Simulation summary

| Compound | Space group | Functional | Remark | Result | measured |
|---|---|---|---|---|---|
| brownmillerite (tetracalcium aluminoferrite) | - | DFT (r2SCAN) | - | max. atomic moment 3.76 μ_B; magnetisation μ0M 0.00 T; lowest energy among non-FM spin configurations, referenced to FM -224 meV per magnetic atom | - |
| MnSc2Se2S2 | Cm, monoclinic | DFT (r2SCAN) | - | max. atomic moment 4.30 μ_B; magnetisation μ0M 0.00 T; lowest energy among non-FM spin configurations, referenced to FM -16 meV per magnetic atom | - |
| CuVAs2S6 | P1, triclinic | r2SCAN+rVV10 | - | max. atomic moment 1.66 μ_B; magnetisation μ0M 0.00 T; lowest energy among non-FM spin configurations, referenced to FM -6 meV per magnetic atom | - |
| Hf6Fe16Si7 | Fm-3m | DFT (r2SCAN) | - | max. atomic moment 2.41 μ_B; magnetisation μ0M 0.00 T; absolute value of the spin polarization at EF 0.00 %; lowest energy among non-FM spin configurations, referenced to FM -18 meV per magnetic atom | - |
| W3Mn20C6 | R-3m | DFT (r2SCAN) | the magnetic order is undecided | max. atomic moment 2.94 μ_B; magnetisation μ0M 0.00 T; absolute value of the spin polarization at EF 0.00 %; lowest energy among non-FM spin configurations, referenced to FM -36 meV per magnetic atom | - |
| Gd2Ni2Al | Immm, orthorhombic | DFT (r2SCAN) | the magnetic order is undecided | max. atomic moment 7.14 μ_B; magnetisation μ0M 0.00 T; absolute value of the spin polarization at EF 0.00 %; lowest energy among non-FM spin configurations, referenced to FM -2 meV per magnetic atom | - |
| LiMnH3 | Pmmn | DFT (r2SCAN) | the magnetic order is undecided | max. atomic moment 2.50 μ_B; magnetisation μ0M 0.98 T; absolute value of the spin polarization at EF 76 %; lowest energy among non-FM spin configurations, referenced to FM 3 meV per magnetic atom | - |
| ThZr2Co9 | R-3m | DFT (r2SCAN) | - | max. atomic moment 1.55 μ_B; magnetisation μ0M 0.72 T; absolute value of the spin polarization at EF 41 %; lowest energy among non-FM spin configurations, referenced to FM 30 meV per magnetic atom | - |
| Cu2TcI6 | R-3, rhombohedral | DFT (r2SCAN) | - | max. atomic moment 2.23 μ_B; magnetisation μ0M 0.00 T; lowest energy among non-FM spin configurations, referenced to FM -17 meV per magnetic atom | - |
| LiCa3OsO6 | R-3c, rhombohedral | DFT (r2SCAN) | - | max. atomic moment 1.31 μ_B; magnetisation μ0M 0.00 T; lowest energy among non-FM spin configurations, referenced to FM -50 meV per magnetic atom | ordered moment 2.2 μB (for Os, neutron powder diffraction) |
| Mn2Ni | I4/mmm, tetragonal | DFT (r2SCAN) | - | max. atomic moment 3.73 μ_B; magnetisation μ0M 0.00 T; absolute value of the spin polarization at EF 0.00 %; lowest energy among non-FM spin configurations, referenced to FM -137 meV per magnetic atom | - |
| NdNiRu | Imma, orthorhombic | DFT (r2SCAN) | 4f moments left out; the magnetic order is undecided | max. atomic moment 0.17 μ_B; magnetisation μ0M 0.04 T; absolute value of the spin polarization at EF 11 %; lowest energy among non-FM spin configurations, referenced to FM 2 meV per magnetic atom | - |
| LiMo8O12(PO4)8 | P-1, triclinic | r2SCAN+U | the magnetic order is undecided | max. atomic moment 0.26 μ_B; magnetisation μ0M 0.01 T; lowest energy among non-FM spin configurations, referenced to FM 0.0 meV per magnetic atom | - |
| SrNi4O8 | R-3m | hybrid DFT (HSE06) | - | max. atomic moment 1.70 μ_B; magnetisation μ0M 0.00 T; lowest energy among non-FM spin configurations, referenced to FM -3 meV per magnetic atom | - |
| Mg2RuGa3 | P63/mmc, hexagonal | DFT (r2SCAN) | - | max. atomic moment 0.29 μ_B; magnetisation μ0M 0.05 T; absolute value of the spin polarization at EF 0.00 %; lowest energy among non-FM spin configurations, referenced to FM 4 meV per magnetic atom | - |
| Hf2MoO6 | Pbcn | hybrid DFT (HSE06) | - | max. atomic moment 1.09 μ_B; magnetisation μ0M 0.22 T; lowest energy among non-FM spin configurations, referenced to FM 0.0 meV per magnetic atom | - |
| Ni7(PO4)6 | P-1, triclinic | r2SCAN+U | the magnetic order is undecided | max. atomic moment 1.69 μ_B; magnetisation μ0M 0.30 T; absolute value of the spin polarization at EF 100 %; lowest energy among non-FM spin configurations, referenced to FM 2 meV per magnetic atom | - |
| Mn5O8 | C2/m, monoclinic | hybrid DFT (HSE06) | - | max. atomic moment 4.13 μ_B; magnetisation μ0M 0.00 T; lowest energy among non-FM spin configurations, referenced to FM -17 meV per magnetic atom | ordered moment 2.4 μB (for Mn, 9 K, neutron powder diffraction) |
| MnPt5 | Cmmm, orthorhombic | DFT (r2SCAN) | - | max. atomic moment 4.09 μ_B; magnetisation μ0M 0.67 T; absolute value of the spin polarization at EF 23 %; lowest energy among non-FM spin configurations, referenced to FM 4.6 meV per magnetic atom | - |
| Fe5AlSi4 | P212121, orthorhombic | DFT (r2SCAN) | - | max. atomic moment 1.56 μ_B; magnetisation μ0M 0.67 T; absolute value of the spin polarization at EF 69 %; lowest energy among non-FM spin configurations, referenced to FM 15 meV per magnetic atom | - |
| Fe2Ir3 | I4/mmm | DFT (r2SCAN) | - | max. atomic moment 3.08 μ_B; magnetisation μ0M 0.00 T; absolute value of the spin polarization at EF 0.00 %; lowest energy among non-FM spin configurations, referenced to FM -187 meV per magnetic atom | - |
| V3S4 | C2/m | r2SCAN+U | - | max. atomic moment 1.92 μ_B; magnetisation μ0M 0.00 T; absolute value of the spin polarization at EF 0.00 %; lowest energy among non-FM spin configurations, referenced to FM -58 meV per magnetic atom | - |
| YMn4P2 | P42/mnm, tetragonal | DFT (r2SCAN) | - | max. atomic moment 3.00 μ_B; magnetisation μ0M 0.00 T; absolute value of the spin polarization at EF 0.00 %; lowest energy among non-FM spin configurations, referenced to FM -181 meV per magnetic atom | - |
| Mn4Fe2Ga3 | I4/mmm, tetragonal | DFT (r2SCAN) | - | max. atomic moment 3.51 μ_B; magnetisation μ0M 0.00 T; absolute value of the spin polarization at EF 0.00 %; lowest energy among non-FM spin configurations, referenced to FM -19 meV per magnetic atom | - |